crystal & space group & case & theory & remark & largest spin moment on one atom [μB] & expt. \\
\hline
ErMnO3 & Pnma & - & HSE12s & - & 3.400 & - \\
Rb2NaErF6 & Fm-3m & - & r2SCAN meta-GGA & - & 2.917 & - \\
CaNi$_{4}$O$_{8}$ & R$\bar{3}$m & P incorporated on the O sublattice (P$_{O}$) (site 2 of 2), P doping level: 12.5% & r2SCAN+rVV10 & doubtful: the cells may differ in a second way, such as a distortion that only some of them made, so their differences needn't come from the stated change & 0.818 & - \\
Na3ErCl6 & P21/c & (010) surface, 3.6 Å film & HSE06 hybrid DFT & - & 2.971 & - \\
U3O8 & P-62m & - & r2SCAN meta-GGA & - & 0.744 & - \\
double perovskite NaLa$_{2}$IrO$_{6}$ & - & - & r2SCAN+D3(BJ) & - & 0.967 & - \\
Ca$_{2}$IrNiO$_{6}$ & C2/m & - & LDA+U & doubtful: the moment doesn't fit the electron count, so bands are partly filled on this k-mesh & 1.688 & - \\
RbCeSe2 & R-3m & - & WC & - & 0.955 & - \\
MgMoF$_{6}$ & C2/m & sheet, 2-layer-thick film & HLE16 & - & 1.971 & - \\
RbScCr$_{2}$O$_{8}$ & C2/m & neutral Cr self-interstitial (Cr$_{i}$), 36-atom host supercell & r2SCAN meta-GGA & doubtful & 2.630 & - \\
molybdenum oxytrichloride (MoOCl$_{3}$) & P2$_{1}$/c & - & r2SCAN meta-GGA & - & 0.453 & - \\
Sn$_{2}$Nb$_{2}$O$_{7}$ & C2/m & Ga incorporated on the Sn sublattice (Ga$_{Sn}$), Ga doping level: 25% & r2SCAN meta-GGA & doubtful: differences from other cells or methods may come from unequal k-meshes, smearings or other settings & 0.207 & - \\
Cs$_{2}$CrF$_{6}$ & - & (110) film, approx. thickness 13 Å, Br instead of the outermost F & HSE12 & - & 2.431 & - \\
K₅CoSeO₂ & P4/mmm & - & r2SCAN+rVV10 & - & 1.759 & - \\
RbMoPO₅Cl & P4/nmm & - & r2SCAN meta-GGA & - & 0.889 & ordered moment = 0.53 μB (for Mo, at 1.5 K, by neutron diffraction, on a powder) \\
Sr2H3B5O11 & C2 & F substituting for O (site 6 of 6), 1 in 22 & r2SCAN+rVV10 & doubtful: the result may have an error that comes from the set-up or the analysis & 0.045 & - \\
Mn$_{2}$Ga$_{2}$Si (0001) surface & P$\bar{3}$m1 & 5.0 Å thick film & r2SCAN meta-GGA & - & 3.579 & - \\
In$_{2}$MnZnF$_{6}$ & Fm$\bar{3}$m & - & BEEF-vdW & - & 4.577 & - \\
potassium bismuth sulfide (KBiS$_{2}$) & P$\bar{3}$m1 & neutral Bi antisite on the S site (Bi$_{S}$), 36-atom host supercell & DFT (PBEsol) & - & 0.149 & - \\
LiF$_{2}$H & P6$_{3}$/mmc & neutral H self-interstitial (H$_{i}$), 32-atom host supercell & r2SCAN meta-GGA & doubtful: two programs disagree under PBEsol & 0.397 & - \\
PuOCl & P4/nmm & (100) surface, 3.9 Å film & HISS & - & 4.233 & - \\
InNiO3 & R3c & - & MGGAC & - & 1.080 & - \\
Fe$_{3}$Co$_{2}$Pt (10$\bar{1}$0) surface & P$\bar{3}$m1 & 14.0 Å thick film & DFT (PBEsol) & doubtful: the result may have an error that comes from the set-up or the analysis & 2.950 & - \\
NbCr$_{2}$Se$_{6}$ & - & neutral Nb antisite on the Cr site (Nb$_{Cr}$) in a sheet, 27-atom host supercell & HSE06 hybrid DFT & - & 2.904 & - \\
Cs2PuO2Cl4 & C2/m & - & r2SCAN meta-GGA & doubtful: the run may have ended in a false, metastable or unconverged electronic or spin state & 2.391 & - \\
barium manganese tungstate & No. 139 & - & DFT (PBEsol) & not the ground state & 4.199 & Ba2MnWO6 (Fm-3m): ordered moment = 4.5 μB (for Mn, give or take 0.1, at 2 K, by neutron diffraction, on a powder) \\
Cs$_{2}$RbFeF$_{6}$ & Fm$\bar{3}$m & - & HISS & - & 4.324 & - \\
CrFCl$_{2}$ & Immm & - & r2SCAN meta-GGA & - & 2.523 & - \\
Sc$_{6}$IrO$_{12}$ & R$\bar{3}$ & - & OFR2 & - & 1.503 & - \\
ordered Sc$_{0.875}$Ga$_{0.125}$N & C2/m & neutral Sc vacancy (V$_{Sc}$) (site 4 of 4), 32-atom host supercell & r2SCAN meta-GGA & - & 0.214 & - \\
NaMgCuF6 & P312 & - & HSE06 hybrid DFT & - & 1.304 & - \\
Rb$_{3}$CrH$_{6}$ & Fm$\bar{3}$m & Sr incorporated on the Rb sublattice (Sr$_{Rb}$) (12-fold site), on 1 of 12 sublattice sites & DSH & - & 3.151 & - \\